Simulation summary

Ba2Sr in Cm by DFT-r2SCAN => average volume per atom 63 Å3/atom
orthorhombic Pd₃Bi₂As in Cmc2₁ by DFT-r2SCAN => average volume per atom 21 Å3/atom
tetragonal LiCe₂Ir₄Si₃ in P4̄m2 by DFT-r2SCAN => average volume per atom 17 Å3/atom
TlNpH2F8 in P-1 by r²SCAN+rVV10 => average volume per atom 15 Å3/atom
trigonal Pb₃Mn₅V₂O₁₆ in P3̄m1 by r²SCAN+U => average volume per atom 12 Å3/atom [experimental value: volume 12.65 Å³/atom (diffraction)]
C18H26K2N2O4S4 in P-1 by r²SCAN+rVV10 => average volume per atom 10 Å3/atom
Ba3Cu2Ga4 in P-6m2 by DFT-r2SCAN => average volume per atom 27 Å3/atom
tetragonal Fe₅GaP in P4/mmm by DFT-r2SCAN => average volume per atom 12 Å3/atom
Nb3CS3 in P21/m by DFT-r2SCAN => average volume per atom 16 Å3/atom
tetragonal Sc₆ZnIn in P4/mmm by DFT-r2SCAN => average volume per atom 22 Å3/atom
orthorhombic LiCu₅F₁₂ in Cmmm by DFT-r2SCAN => average volume per atom 11 Å3/atom
SrZn3Sb3 in R-3 by r²SCAN+rVV10 => average volume per atom 27 Å3/atom